DFT results

## Sr2CaO3 (space group P-3m1)
LDA results
remark: without LO-TO splitting
highest zone-center phonon: 481 cm-1

## AgAuS2 (space group C2/m), +2% axial strain along [100] at fixed cross-section
r²SCAN+D3(BJ) results
remark: without LO-TO splitting
highest zone-center phonon: 329 cm-1

## HgZn4Te5 (space group R3m), -1.5% uniaxial strain along [1-100]
HSE06 results
lowest optical phonon at the zone centre (negative if imaginary): 22.88 cm⁻¹

## ordered GaP0.75Sb0.25 (space group P3m1)
PBEsol results
formation energy: -0.3 eV/atom

## Sr2AgMg (space group P4/mmm), with the lattice vectors of Sr2AgZn
HSE06 results
calculated band gap: 0.0 eV

## B19 MoPt, applied [010]–[001] shear of +1.2%
r2SCAN results
mean distance to the nearest neighbour: 2.729 Å
shortest distance from Pt to its first shell of neighbours: 2.729 Å
longest distance from Pt to its first shell of neighbours: 2.845 Å

## Pb3SnS4 (space group C2/m)
LAK results
volume: 28 Å³/atom

## Sc2Cd (space group Cmcm)
PBEsol results
density of states within about 0.2 eV of the Fermi level: 1.198 states/eV per atom
shear modulus (Hill average): 31.07 GPa
Young's modulus (Hill average): 80.58 GPa
Poisson's ratio (Hill average): 0.297
longitudinal speed of sound in a polycrystal: 4.587 km/s
transverse speed of sound in a polycrystal: 2.466 km/s

## CuPd (space group P-6m2)
PET-OMAD-S (machine-learned potential) results
elastic constant C44: 49.92 GPa
Poisson's ratio (Hill average): 0.344
longitudinal speed of sound in a polycrystal: 4.872 km/s
transverse speed of sound in a polycrystal: 2.373 km/s
elastic Debye temperature: 336.4 K

## BiInS3 (space group P21/m)
r2SCAN results
lowest optical phonon at the zone centre (negative if imaginary): 40.60 cm⁻¹
mean electronic relative permittivity: 8.612
long-wavelength refractive index (mean over directions): 2.935

## Pt6SnSb (space group Fm-3m)
HSE06 results
calculated band gap: 0.0 eV

## Mg2Si2PSbAs2 (space group C2), -1.5% biaxial strain in the (001) plane
r2SCAN results
lattice constant a: 12.01 Å
lattice constant b: 5.886 Å
lattice constant c: 6.073 Å
density: 3.556 g/cm³
mean distance to the nearest neighbour: 2.381 Å
shortest distance from P to its first shell of neighbours: 2.249 Å

## Ir7Zn (space group Fm-3m)
r2SCAN results
calculated band gap: 0.0 eV

## AgTlTe (space group Cmcm)
MACE-MPA-0 (machine-learned potential) results
remark: doubtful: it relaxed to a cell whose proportions differ from the given one's by over 8%
volume: 30 Å³/atom
experimental value: AgTlTe (Pnma): volume = 27.63 Å³/atom (diffraction)

## ScLiS2 (space group P3m1)
PBEsol results
volume: 19 Å³/atom

## high-pressure δ-vanadia, applied [001]–[010] shear of +4.5%
PBEsol results
remark: without LO-TO splitting
highest zone-center phonon: 951 cm-1
experimental value: unstrained V2O5 (Pmmn): highest zone-centre phonon = 992 cm⁻¹ (Raman spectroscopy)